Simulation summary

Formula, Symmetry, Case, Method, Remark, Theoretical band gap [eV], observed
ordered Ge0.25Si0.75O2, No. 156, -, DFT-PBEsol, -, 4.76, -
double perovskite K2AgSbCl6, -, at a pressure of 2 GPa, DFT-PBEsol, -, 0.93, -
CsBiO3, Pm-3m, -, revPBE+D3(BJ), -, 0.00, -
ordered Si0.5Ge2.5N4, No. 6, uniaxial strain ε = +0.75% along [001], HSE06@PBE, -, 3.97, -
Al4Se3S, P3m1, -0.5% biaxial strain in the (0001) plane, DFT-HSE06, -, 1.98, -
InGaAl2AsP2Sb, Pm, -, WC, -, 0.24, -
MgZn5O6, No. 146, +1% isotropic strain within the (0001) plane, DFT-PBEsol, -, 1.10, -
Be3NBi, No. 47, -, revPBE+D3(BJ), -, 0.00, -
BN, P-6m2, +3% uniaxial strain along [11-20], GFN1-xTB (tight binding), -, 3.87, unstrained BN (P-6m2): optical gap 6.04 eV (deep-UV cryogenic micro-photoluminescence of the exciton)
cubic SrCl2, -, shear strain of +1.5% between the [110] and [001] directions, GW (G0W0 from PBE), -, 7.55, unstrained SrCl2 (Fm-3m): band gap 7.5 eV
ordered Sn0.5Ge0.25Si0.25, No. 25, uniaxial strain ε = -0.75% along [100], DFT-PBE, -, 0.00, -
WMo3Se8, Pmm2, -, GFN1-xTB (tight binding), doubtful: it relaxed to a cell whose proportions differ from the given one's by over 8%, 1.10, -